Calculated properties

Within LAK on r2SCAN geometries, a Ga atom (bonded to 4 O at 1.79 to 1.88 Å) (the lower in coupling of 2 such) in amorphous In-Ga-Zn-O (In:Ga:Zn = 2:3:1) (defect-free, quenched sample 2) (remark: such values missed their lab check; a learned potential made the glass) is found to have a ⁷¹Ga NMR quadrupolar coupling parameter C_Q of -23.2 MHz.

the elementary step SiCl$_2$OC(CH$_3$)(CHC(CH$_3$)(O))* → acac* + SiCl$_2$* over the Ni/Si-terminated NiSi(111) slab (acac: acetylacetonate) was studied in rev-vdW-DF2 (remark: not checked against measurements; the surface itself rearranges), where its ΔE$_{rxn}$ (species adsorbed separately) equals 0.16 eV.

Within rev-vdW-DF2, the sublimation 1/2 Zn2(C6H12NS2)4(s) → ZnC12H24N2S4(g) (C6H12NS2 has SMILES CCN(C(=S)[S-])C(C)C) (molecular crystal, space group P21/c, 2 formula units per primitive cell) (remark: this method missed its lab check on differences between like compounds) is found to have a vibrational zero-point energy of the vapour relative to the solid of -1.7 kJ mol⁻¹.

Within GGA-PBEsol, interstitial nitrogen in an amorphous Al$_2$O$_3$ stack between TaN(001) electrodes, enriched by 4.8 O per nm² (in the electrode's outer plane at interface 1, 8.0×10¹³ per cm²) (remark: one site in one model) is found to have a Bader charge of the N atom of -1.39 e.

Within rev-vdW-DF2, the surface reaction CH$_3$NH* → CH$_3$N* + H* on the Si-terminated MnP-type RhSi(011) surface (axes b < a < c) (remark: not checked against measurements) is found to have a ΔE$_{rxn}$ (species adsorbed separately) of 1.12 eV.

Within RPBE, a 5-atom Cu cluster on Ru(0001), with a full layer of H in fcc hollows (unreacted with the surface) (remark: the same calculation in r2SCAN+rVV10 missed its lab check) is found to have an energy of the heaped or upright form less the flat-lying form of -0.16 eV.

Within r2SCAN+rVV10//rev-vdW-DF2, Ti(CH3CH(CH3)O)2N adsorbed on N/Ti-terminated TiN(100) (remark: the same calculation in rev-vdW-DF2 missed its lab check) is found to have an E$_{form}$ (ref. Ti(s), CH$_4$(g), H$_2$O(g), NH$_3$(g), H$_2$(g)) of 0.12 eV.

Within rev-vdW-DF2, atomic aluminum overlayer on the cobalt (0001) surface (0.85 nm² cell) (remark: lies above a mixture of thinner and denser layers in rev-vdW-DF2) is found to have a work function at an adsorbate density of 4.7 nm⁻² of 4.59 eV, a layer-averaged Bader charge of the adsorbates at a surface density of 4.7 nm⁻² of 0.72 e, a work function at an adsorbate density of 7.1 nm⁻² of 4.56 eV, a layer-averaged Bader charge of the adsorbates at a surface density of 7.1 nm⁻² of 0.67 e and a work function at an adsorbate density of 16.5 nm⁻² of 4.40 eV.

SiI$_2$ on the (111) surface of molybdenum was studied in detailed balance with unit sticking on RPBE//rev-vdW-DF2 (remark: the same calculation in rev-vdW-DF2 missed its lab check on binding energies), where its log10 k$_{des}$ (s⁻¹) at 200 °C equals -15.1, its log10 k$_{des}$ (s⁻¹) at 300 °C equals -9.5 and its log10 k$_{des}$ (s⁻¹) at 400 °C equals -5.6.

Within RPBE on r2SCAN geometries, Ag on W's site in amorphous WN (mean over sites) (remark: not checked against measurements; a learned potential made the glass; some hops differ from the host atom's; only 2 sites gave a value; sites were chosen for an easy hop of the host's atom) is found to have an activation energy offset from tungsten self-diffusion by vacancy hopping (migration energy difference minus vacancy binding energy) of -1.03 eV.

Within HSE, the oxygen-vacancy pair (O$_{N}$–v$_{Ga}$) in wurtzite gallium mononitride (charge 0, spin 1, about Cs symmetry, nucleus: N with 3 Ga at 1.87 to 1.88 Å, 3.44 Å from the atom with the most spin) (remark: the ground state is unsure) is found to have a p-projected spin magnetization within the atom's PAW sphere of 0.087 electrons.

Within B3LYP-D4/C-PCM with no outer waters, the [TiOF$_3$(OH)]²⁻ dianion in the aqueous phase (distorted square pyramidal, singlet) is found to have a highest harmonic vibrational frequency of 3814 cm⁻¹.

C interstitial at the asymmetric Σ27 (1 $\bar{4}$ 1)/($\bar{1}$1 $\bar{4}$ 5) grain boundary in fcc Cu (35.4° misorientation) (site ranked 59 of 65 from the most stable by a learned potential, 1.23 solute atoms per nm²) was studied in RPBE (remark: not checked against measurements), where its impurity segregation energy from the most stable site in the copper bulk (negative if the impurity is bound) equals -0.11 eV.

gaseous MoCl3(PMe3)2⁺ (triplet, cation of: trichlorobis(trimethylphosphine)molybdenum) was studied in B2GP-PLYP-D3(BJ)//ωB97X-D3(BJ) (remark: the singlet is spin-contaminated, so the true gap is probably about twice this), where its electronic energy difference (singlet minus triplet) equals 0.36 eV.

NaAuSn in #62 (axes b < a < c) was studied in r²SCAN, where its unit cell dimension a equals 7.513 angstrom, its b-axis length equals 4.601 angstrom and its cell parameter along the c axis equals 8.098 angstrom. In experiments on it, a = 7.476, b = 4.53, c = 8.088 Å (diffraction, on the paper's own axes).

gaseous AgCl (name: silver monochloride) was studied in ωB97M-V//ωB97X-D3(BJ), where its E(cation, optimized) − E(cation, neutral geometry) equals -0.10 eV and its ΔE for anion relaxation from the neutral equilibrium structure equals -0.10 eV.

AlMe2Cl adsorbed on fluorinated monoclinic HfO2(001), with 7.6 bridging F per nm² (coverage 0.95 per nm², intact) was studied in RPBE-D3//r2SCAN+rVV10 (remark: not checked against measurements; one of several forms of this termination; counts from the monomer, though the vapour can be largely dimers; the surface is metastable, as it has a lower form), where its adsorbate binding energy E$_b$ (more negative = stronger binding) equals -1.63 eV.

One CO2 molecule in amorphous SiO2 with one OH group to six Si (modelled as Si36O75H6) (at one cell's lowest site, centred 2.85 Å from the nearest atom of the undisturbed glass, closest contact O to H 1.96 Å) was studied in r2SCAN on r2SCAN+rVV10 geometries (remark: not checked against measurements; the glass is a bond-switching model), where its solution energy (relative to the free gas, negative if bound) equals -0.21 eV.

Within r²SCAN, gadolinium replacing gallium (Gd$_{Ga}$) in CuAu-I GaAlAs$_2$ (an ordered alloy) is found to have a QTAIM charge of the Gd atom with the defect in the 0 charge state of 1.67 e.

an adlayer of CH3 on Hf/N-terminated HfN(100) (1.03 nm² cell) was studied in optB88-vdW//rev-vdW-DF2 (remark: not checked against measurements; the surface itself rearranges; at best metastable in rev-vdW-DF2; a forced packing, past saturation; the program warned about an electronic state), where its average chemisorption or physisorption energy per adsorbate at 13.6 per nm², negative if bound equals -1.03 eV.

Within CCSD(T)//ωB97X-D3(BJ), the gas-phase dissociation EtCHO → C2H5 + HCO (parent molecule: propanal) (remark: not checked against measurements) is found to have a bond cleavage energy at 0 K of 3.53 eV.

Within HSE, a substitutional germanium dopant (Ge$_{Si}$) in diamond cubic elemental silicon in #227 (in its lowest form at each charge) is found to have a ΔE$_f$ (q = 0) at a hydrostatic volume change ΔV/V$_0$ = -1.5% of 22 meV, a ΔE$_f$ (q = 0) at a hydrostatic volume change ΔV/V$_0$ = +1.5% of -22 meV, an E$_{form}$(ε$_{biax}$ = -2%) − E$_{form}$(ε$_{biax}$ = 0), (001) plane, q = 0 of 37 meV, an E$_{form}$(ε$_{biax}$ = +2%) − E$_{form}$(ε$_{biax}$ = 0), (001) plane, q = 0 of -36 meV, a strain-induced shift in formation energy for charge state q = 0, uniaxial stress along [110], ε = -1% of 9 meV and a strain-induced shift in formation energy for charge state q = 0, uniaxial stress along [110], ε = +1% of -8 meV.

Within B2GP-PLYP-D3(BJ)//ωB97X-D3(BJ), e + InCl$_3$(NH$_3$) → Cl + InCl$_2$(NH$_3$)+ + 2e (dissociative ionization, gas phase) (remark: not checked against measurements) is found to have a thermodynamic threshold energy at 0 K of 10.95 eV.

Within CCSD(T)//ωB97X-D3(BJ), the gas-phase DEA reaction YOBr + e⁻ → YO + Br⁻ (remark: not checked against measurements) is found to have a thermodynamic threshold energy at 0 K of 0.77 eV.